Calculated properties

orthorhombic W<sub>4</sub>IrPtNi<sub>2</sub>Al<sub>8</sub> (Fmm2) / GGA-PBEsol / formation energy: -0.33 eV/atom
trigonal GeSn<sub>8</sub>C<sub>3</sub> (P3m1) / r²SCAN / DOS within ~0.4 eV of E<sub>F</sub>: 0.391 states/eV per atom
awaruite (Ni<sub>3</sub>Fe), +4.5% (111) biaxial strain / r²SCAN / DOS within ~0.2 eV of E<sub>F</sub>: 0.589 states/eV per atom / spin polarisation in the vicinity of the Fermi level: -56.20 % / highest spin moment of any atom: 3.248 μB / elastic strain energy: 53.83 meV per atom / average in-plane stress (σ<sub>xx</sub> + σ<sub>yy</sub>)/2 (tensile > 0): 15.80 GPa; vs observed: unstrained Ni3Fe (Pm-3m): ordered moment = 3 μB (for Fe, ordered alloy, approximate value, neutron scattering)
rock-salt YN (Fm-3m), +1.5% uniaxial strain along [001] / QSGW / calculated bandgap: 1.37 eV; vs observed: unstrained YN (Fm-3m): band gap = 1.5 eV
ScAg2O4 (I41/a), -0.75% uniaxial strain along [001] / GGA-PBEsol (remark: doubtful: the average over energy may be far from the value at the Fermi level itself, and can even change the other way) / DOS within ~0.4 eV of E<sub>F</sub>: 0.500 states/eV per atom
Sn4SSe6Te (P3m1), +1.5% uniaxial strain along [11-20] / HISS / DOS within ~0.4 eV of E<sub>F</sub>: 0.090 states/eV per atom
rhombohedral Ti<sub>5</sub>Al<sub>2</sub>C<sub>3</sub> (R-3m), -1% (11-20) biaxial strain / r²SCAN / cell length a: 3.044 Å / unit-cell parameter c: 48.04 Å / density ρ: 4.226 g/cm³ / mean nearest-neighbour distance: 2.238 Å / d<sub>min</sub>(Ti–first shell): 2.056 Å / maximum distance from Ti to its first-shell neighbors: 2.189 Å; vs observed: unstrained Ti5Al2C3 (R-3m): a = 3.064, c = 48.23 Å (powder, X-ray diffraction)
Lu2Co3NiSi4 (Ibam), Ibam order with 25% unlike pairs / BEEF-vdW / calculated bandgap: 0.00 eV
rhombohedral ZnSiO<sub>3</sub> (R3c) / GGA-PBEsol / lowest zone-centre optic mode frequency (negative when imaginary): 102.7 cm-1 / mean electronic dielectric constant ε<sub>∞</sub>: 4.025 / mean long-wavelength refractive index: 2.006 / refractive index difference n<sub>e</sub> − n<sub>o</sub>: -0.024; vs observed: ZnSiO3 (amorphous): refractive index = 1.65 (at 589 nm)
monoclinic C<sub>3</sub>H<sub>6</sub>N<sub>6</sub>O<sub>5</sub> (P2<sub>1</sub>/c), external pressure of 6 GPa / r2SCAN+D3(BJ) (remark: doubtful) / effective mass of electrons: 4.94 mₑ
tetragonal Mg<sub>3</sub>NbAu<sub>4</sub> (P4/mmm) / revTPSS / DOS within ~0.2 eV of E<sub>F</sub>: 0.416 states/eV per atom
rhombohedral Sc<sub>2</sub>Al<sub>3</sub>BN<sub>6</sub> (R3), +1% (0001) biaxial strain / GGA-PBEsol / effective mass of electrons: 1.51 mₑ
monoclinic PtPd<sub>2</sub>NiGe<sub>4</sub> (Pm) / GGA-PBEsol / formation energy: -0.48 eV/atom
monoclinic Ag<sub>6</sub>AsPS<sub>8</sub> (Pm) / PET-OMAD-S (machine-learned potential) / G<sub>H</sub>: 15.09 GPa / VRH Young's modulus: 41.31 GPa / isotropic Poisson ratio (VRH): 0.368 / polycrystalline longitudinal elastic wave velocity v<sub>l</sub>: 3.827 km/s / speed of sound (shear waves, polycrystal): 1.747 km/s / Debye temperature derived from elastic moduli: 211.8 K
tetragonal Zr<sub>5</sub>NiZn<sub>4</sub> (P4/mmm), +0.8% (001) biaxial strain / MACE-MPA-0 (machine-learned potential) / elastic strain energy: 0.719 meV per atom / average in-plane stress (σ<sub>xx</sub> + σ<sub>yy</sub>)/2 (tensile > 0): 0.804 GPa
tetragonal Pd<sub>5</sub>AuIn<sub>4</sub> (P4/mmm) / MACE-MPA-0 (machine-learned potential) / formation energy: -0.46 eV/atom